First-principles data

CaPtZn₂ (Cmcm) was studied in r²SCAN, where its formation energy equals -0.7 eV atom⁻¹.

Within r²SCAN, Zr₄NbAl₃ (I4/mcm) is found to have a formation energy of -0.4 eV atom⁻¹.

Li₂ZnSiSe₄ (Pc) was studied in r²SCAN, where its formation energy equals -1.0 eV atom⁻¹.

SrCrF6 (R-3) was studied in r2SCAN+U, where its formation energy equals -3.3 eV atom⁻¹.

Within r2SCAN+rVV10, C12H12CoN2O6V2 (P-1) is found to have a formation energy of -0.6 eV atom⁻¹.

PtRhTe6 (R-3) was studied in r2SCAN+rVV10, where its formation energy equals -0.3 eV atom⁻¹.

CsYCr2O8 (P-3m1) was studied in r²SCAN, where its formation energy equals -2.4 eV atom⁻¹.

NiMn₂Ti₃(PO₄)₆ (R3) was studied in r2SCAN+U, where its formation energy equals -2.6 eV atom⁻¹.

Within r2SCAN+rVV10, Rb₃LiPa₃S₈ (R3̄m) is found to have a formation energy of -1.7 eV atom⁻¹.

La₂Pd₆AuB (C2/m) was studied in r²SCAN, where its formation energy equals -0.7 eV atom⁻¹.

Zr3NiAl2N (Fd-3m) was studied in r²SCAN, where its formation energy equals -1.1 eV atom⁻¹.

Ni₆PtB₃ (P2₁/m) was studied in r²SCAN, where its formation energy equals -0.2 eV atom⁻¹.

Within r2SCAN+rVV10, alpha-cesium chloride (Pm3̄m) is found to have a formation energy of -2.3 eV atom⁻¹. Experimentally, it has a formation enthalpy of -443.1 kJ/mol (298.15 K, evaluated thermochemical data).

CsKAs₂P (Fmmm) was studied in r2SCAN+rVV10, where its formation energy equals -0.6 eV atom⁻¹.

Within r2SCAN+U+rVV10, Na₂CeCuCl₈ (P1̄) is found to have a formation energy of -1.8 eV atom⁻¹.

Within r2SCAN+U, BaFeF₄ (Cmc2₁) is found to have a formation energy of -3.4 eV atom⁻¹.

Within r²SCAN, YTiGe₃ (P6₃/mmc) is found to have a formation energy of -0.6 eV atom⁻¹.

LaPdPtSb₂ (P4/nmm) was studied in r²SCAN, where its formation energy equals -1.0 eV atom⁻¹.

Ba₄CuAu₃ (Pmm2) was studied in r²SCAN, where its formation energy equals -0.6 eV atom⁻¹.

Ag₃VCl₂F₆ (C2/m) was studied in r²SCAN, where its formation energy equals -1.9 eV atom⁻¹.

Hf₂Co₃Sn₂ (R3m) was studied in r²SCAN, where its formation energy equals -0.4 eV atom⁻¹.

C₅H₁₃N₃O₅ (P2₁) was studied in r2SCAN+rVV10, where its formation energy equals -0.5 eV atom⁻¹.

Within r²SCAN, Ca₄NiCu (C2/c) is found to have a formation energy of 0.0 eV atom⁻¹.

MnHCl3 (P-1) was studied in r2SCAN+U+rVV10, where its formation energy equals -1.2 eV atom⁻¹.

CrRh3 (P63/mmc) was studied in r²SCAN, where its formation energy equals -0.1 eV atom⁻¹.

SrCuAlSe₃ (P2₁/m) was studied in r²SCAN, where its formation energy equals -1.2 eV atom⁻¹.

Within r²SCAN, PaNbO₅ (P222₁) is found to have a formation energy of -3.4 eV atom⁻¹.

Within r²SCAN, CrPd9Cu2 (P4/mmm) is found to have a formation energy of -0.1 eV atom⁻¹.

Within r2SCAN+rVV10, BaTa₂S₆ (C2/m) is found to have a formation energy of -1.3 eV atom⁻¹.

Within r²SCAN, CeCd(AsO₄)₂ (I4̄m2) is found to have a formation energy of -2.0 eV atom⁻¹.

Within r²SCAN, La₃YAg₄ (P4/mmm) is found to have a formation energy of -0.3 eV atom⁻¹.

Within r²SCAN, BaSi2-type barium digermanide is found to have a formation energy of -0.6 eV atom⁻¹.